Computed values

At the PBEsol level, monoclinic Si₁₁Sn in #8 (cell parameters taken from GeSi₁₁) shows a near-Fermi-level density of states (DOS, window half-width ≈ 0.4 eV) of 0.064 states/eV per atom.

At the CHGNet 0.3.0 (machine-learned potential) level, D019 V3Sn in P63/mmc shows a V/N of 16 Å^3/atom. In experiments on V3Sn (P63/mmc), the volume is 15.99 Å³/atom (diffraction).

According to revPBE, Ta5Ge3 in I4/mcm (+1% biaxial strain in the (001) plane) has a near-Fermi-level density of states (DOS, window half-width ≈ 0.4 eV) of 0.383 states/eV per atom.

According to PBE, orthorhombic BInPSb in #25 has a crystallographic density D_x of 5.236 g cm⁻³, a ⟨d_NN⟩ of 2.222 Å, an a of 3.245 Å, a b lattice parameter of 4.024 Å, a cell parameter along the c axis of 6.760 Å and a mean B-site bond distance (CN = 4) of 2.168 Å.

According to MACE-MPA-0 (machine-learned potential), MnSe in P63/mmc has a lowest q = 0 optical phonon frequency ν_opt (minus sign if imaginary) of 106.4 cm-1.

At the PET-OMat-S (machine-learned potential) level, triclinic AsO₈SbV₂ in #1 shows a B_0 of 52 GPa.

According to PBE, cubic CaO₃Ti in #221 has an electron effective mass m* of 0.56 m_0.

According to PBEsol, tetragonal Cs₂I₆InLi in #123 (external pressure of 1 GPa) has a near-Fermi-level density of states (DOS, window half-width ≈ 0.2 eV) of 0.173 states/eV per atom.

At the LDA level, rhombohedral Cu₃S₃Sb in #161 shows a computed energy gap of 0.7 eV. Measurements on Cu3S3Sb (I-43m) find a band gap of 1.0 eV (approximate).

At the PBEsol level, a nanosheet of AsSc₃SeTe₅ (remark: doubtful) shows a VBM depth below vacuum of 5.1 eV.

At the PBEsol level, MnCd4S5 in P3m1 (remark: doubtful: it includes the strain energy of another functional's geometry) shows an E_form of -0.6 eV atom⁻¹.

At the PBEsol level, trigonal CuGaS₂ in #156 shows a lowest q = 0 optical phonon frequency ν_opt (minus sign if imaginary) of 67.10 cm-1.